Calculated properties

PBE+D3 gives rock salt silver monochloride (Fm3̄m, #225) (remark: doubtful) a cell volume per atom of 21.1 Å^3/atom. Experiment gives it a volume of 21.33 Å³/atom (diffraction).
CHGNet 0.3.0+D3(BJ) (machine-learned potential) gives cesium indium scandium bromide (Cs₂InScBr₆) (Fm3̄m, #225) a cell volume per atom of 38.6 Å^3/atom.
RPBE gives TaVF (Cm) a D(E) averaged from about 0.2 eV below to about 0.2 eV above E_F of 0.503 states/eV per atom and a Fermi velocity averaged over the Fermi surface of 3.804 10⁵ m/s.
PBE gives Cd4S3Se (P3m1) (-1% biaxial strain in the (0001) plane) (remark: doubtful) a static ε_r of 10.4.
PBEsol predicts that rubidium hexachlorostannate(IV) (Rb₂SnCl₆) (Fm3̄m, #225) (pressurized to 1 GPa) has a cell volume per atom of 26.9 Å^3/atom. Experiment gives Rb2SnCl6 (Fm-3m) at ambient pressure a volume of 28.94 Å³/atom (diffraction).
PBE gives MnFe₆Co intermetallic (P4/mmm, #123) ((001) biaxial strain, ε_∥ = -1.5%, ε_⊥ = 0) a mean nearest-neighbor separation of 2.425 Å, a shortest Co–neighbor distance in the first coordination shell of 2.437 Å and a maximum first-shell Co–neighbour separation r_max of 2.437 Å.
WC gives cesium iron gallium sulfide (Cs₂FeGaS₄) (C2, #5) (biaxially strained by +3% in the (001) plane) a magnetic moment per atom of 0.00 Bohr magnetons per atom.
PBEsol predicts that zirconium titanium silicide (ZrTi₃Si₈) (Amm2, #38) (-1.5% [100] uniaxial strain) has an elastic strain energy of 2.745 meV atom⁻¹ and a uniaxial stress (+ tensile, − compressive) of -4.059 GPa.
r2SCAN gives cobalt nickel silicide (CoNi₃Si₈) (Pmmm, #47) (+3.38% shear, axes [001] and [100]) a D(E) averaged from about 0.4 eV below to about 0.4 eV above E_F of 0.152 states/eV per atom.
rSCAN predicts that cobalt monosilicide (CoSi) (F4̄3m, #216) has a D(E) averaged from about 0.2 eV below to about 0.2 eV above E_F of 0.446 states/eV per atom and a Fermi velocity averaged over the Fermi surface of 6.389 10⁵ m/s.
r2SCAN gives AlB2-type vanadium diboride (pressurized to 16 GPa) a unit-cell parameter a of 2.945 Å, a lattice constant c of 2.953 Å, a density ρ of 5.431 g/cm^3, a mean nearest-neighbor separation of 1.884 Å and a mean bond length between the V site and its 12 nearest neighbours of 2.252 Å. As measured, VB2 (AlB2 type, P6/mmm) at ambient pressure has a density of 5.1 g/cm³ (X-ray density). As measured, VB2 (C32, P6/mmm) at ambient pressure has a = 2.998, c = 3.056 Å (V-rich).
LDA gives titanium molybdenum nitride (TiMoN₂) (P6₃/mmc, #194) a D(E) averaged from about 0.4 eV below to about 0.4 eV above E_F of 0.543 states/eV per atom.
r2SCAN predicts that siegenite (CoNi₂S₄) ((001) biaxial strain, ε_∥ = +2.4%, ε_⊥ = 0) has a D(E) averaged from about 0.4 eV below to about 0.4 eV above E_F of 0.540 states/eV per atom, an elastic strain energy of 15.34 meV atom⁻¹ and a mean biaxial stress (tension positive) of 6.608 GPa.
PBE gives NbV intermetallic (Pm3̄m, #221) (lattice fixed to that of NbW) a Fermi velocity averaged over the Fermi surface of 3.740 10⁵ m/s and a spin polarisation near the Fermi level of -22.45 %.
EAM (force field) gives PtCu2Al (P2/m) (remark: doubtful: it relaxed to a cell whose proportions differ from the given one's by over 8%) a G_H of 35.02 GPa, an E_VRH of 96.16 GPa, a Poisson's ratio (Hill) of 0.373, a longitudinal wave speed c_L in a polycrystal of 3.952 km s⁻¹, a transverse sound velocity v_t of the polycrystalline aggregate of 1.779 km s⁻¹ and a θ_D from the mean sound velocity of 253.4 K.
LDA gives titanium molybdenum sulfide (TiMoS₄) (P6̄m2, #187) a G_H of 32.74 GPa, an E_VRH of 83.87 GPa, an elastic stiffness constant C11 of 207.8 GPa, an elastic stiffness constant C12 of 67.27 GPa, an elastic stiffness constant C13 of 16.36 GPa and an elastic stiffness constant C33 of 66.26 GPa.
PET-MAD-S 1.6 (machine-learned potential) gives KZrPBr₂ (P6̄m2, #187) a formation energy from the elements of -1.48 eV/atom.
PBE predicts that Mn₂Fe₂PdNi₃ intermetallic (Pmmm, #47) (+0.75% [010] uniaxial strain) has a maximum first-shell Ni–neighbour separation r_max of 2.697 Å and a mean lateral strain ε_lat of -0.269 %.
PBE gives AgCu2Ga (F-43m) (on the lattice of AgCu2Al) a computed band gap of 0.00 eV.
PET-OMat-S (machine-learned potential) predicts that Co5Pd3 (C2/m) (-4.5% uniaxial strain along [010]) has an elastic strain energy of 22.65 meV atom⁻¹ and a uniaxial stress (+ tensile, − compressive) of -13.67 GPa.
PBEsol gives PtAg (P63/mmc) a bulk modulus B_0 of 198 GPa.
PET-OMat-S (machine-learned potential) predicts that double perovskite MgLa₂TiO₆ (+1.5% shear, axes [010] and [100]) has an elastic strain energy of 0.636 meV atom⁻¹ and a stress in shear of 1.104 GPa.
GW (G0W0@PBEsol) gives BAlN₂ (P4̄m2, #115) ((001) biaxial strain, ε_∥ = -1.5%, ε_⊥ = 0) a computed band gap of 4.61 eV.
vdW-DF predicts that Ta₄Co₆AgCu intermetallic (Cm, #8) has a D(E) averaged from about 0.4 eV below to about 0.4 eV above E_F of 1.252 states/eV per atom.
PBEsol predicts that In3Al2GaP3As3 (Cm) (-2% uniaxial strain along [001]) has a cell volume per atom of 23.9 Å^3/atom.
PBEsol predicts that wolframite-type scandium orthotantalate (P2/c, #13) ((001) biaxial strain, ε_∥ = -4.5%, ε_⊥ = 0) has a minimum optical phonon frequency ω_min at the Γ point (imaginary modes negative) of 74.91 cm⁻¹.
EAM (force field) predicts that Al₃Co intermetallic (Pm3̄m, #221) has a minimum optical phonon frequency ω_min at the Γ point (imaginary modes negative) of 180.2 cm⁻¹.
optB88-vdW predicts that cadmium magnesium telluride (CdMg₅Te₆) (C2, #5) (+2% [010] uniaxial strain) has an average electron effective mass of 0.38 mₑ.
optB88-vdW predicts that SrBrI (P3m1, #156) has a cell volume per atom of 41.0 Å^3/atom.
PW91 gives magnesium cadmium zinc sulfide (Mg₂CdZnS₄) (P3m1, #156) (remark: doubtful: it includes the strain energy of another functional's geometry) a formation energy from the elements of -1.10 eV/atom.
PBEsol predicts that Pt₃Cd₃Sn₂ intermetallic (Pm, #6) has a D(E) averaged from about 0.2 eV below to about 0.2 eV above E_F of 0.324 states/eV per atom.
PBE gives layered lithium cobalt dioxide (+1.5% [0001] uniaxial strain) a mean lateral strain ε_lat of -0.209 %.